r²SCAN predicts that InSc2YN4 (space group Cmmm, No. 65) has a theoretical smallest direct gap of 1.159 eV. GW (G0W0 from PBEsol) predicts that beta-H2CdO2 (biaxially strained by +2% in the (0001) plane) has a theoretical smallest direct gap of 3.699 eV. GW (G0W0 from PBE) predicts that hexagonal diamond silicon (space group P6_3/mmc, No. 194) (4 GPa) has a theoretical smallest direct gap of 1.750 eV. Experiment gives Si (Fd-3m) at ambient pressure a smallest direct gap of 3.5 eV (single crystal, approximate). RPBE predicts that cubic cadmium telluride (biaxially strained by +1% in the (001) plane) has a theoretical smallest direct gap of 0.763 eV. As measured, unstrained CdTe (sphalerite, F-43m) has a band gap of 1.5 eV (at Γ). GGA-PBEsol predicts that GaSc2N3 (space group P-3m1, No. 164) has a theoretical smallest direct gap of 1.963 eV. HSE gives zincblende indium phosphide (space group F-43m, No. 216) (+1.5% [001] uniaxial strain) a theoretical smallest direct gap of 1.220 eV. When unstrained InP (zincblende, F-43m) is measured, the band gap is 1.42 eV. SCAN predicts that GaAl2PAs2 (space group P3m1) has a theoretical smallest direct gap of 1.763 eV. RPBE gives ZnO (zinc oxide) (space group F-43m, No. 216) (biaxially strained by +1.5% in the (001) plane) a theoretical smallest direct gap of 0.591 eV. Measurements on unstrained ZnO (zinc blende, F-43m) find a band gap of 3.27 eV. PBEsol0 gives Al2PSb (space group P-4m2, No. 115) (+1% [100] uniaxial strain) a theoretical smallest direct gap of 1.840 eV. PBE0@PBE gives MgGeN2 (space group R3m) (+0.75% biaxial strain in the (0001) plane) a theoretical smallest direct gap of 1.999 eV. When MgGeN2 (Pna21) is measured, the band gap is 4.28 eV (film, optical transmittance). GGA-PBEsol predicts that Nowotny–Juza lithium zinc arsenide has a theoretical smallest direct gap of 0.676 eV. Experiment gives LiZnAs (F-43m) a band gap of 1.51 eV. r2SCAN+D3(BJ) predicts that Al4SbAs3 (space group I-42m, No. 121) has a theoretical smallest direct gap of 1.512 eV. GGA-PBE predicts that antifluorite beryllium carbide (+1.6% uniaxial deformation along [111], cell otherwise fixed) has a theoretical smallest direct gap of 3.861 eV. HSE06@PBE gives cubic diamond (carbon) (biaxially strained by +2% in the (001) plane) a theoretical smallest direct gap of 6.375 eV. Experiment gives unstrained C (diamond, Fd-3m) a smallest direct gap of 7.3 eV. PBE0 predicts that vacancy-ordered double perovskite cesium hexachlorotitanate has a theoretical smallest direct gap of 4.364 eV. GW (G0W0 from PBE) gives 2H-tin disulfide a theoretical smallest direct gap of 2.458 eV. Experimentally, it has a smallest direct gap of 2.88 eV (CdI2 type, single crystal, forbidden direct transitions, optical absorption).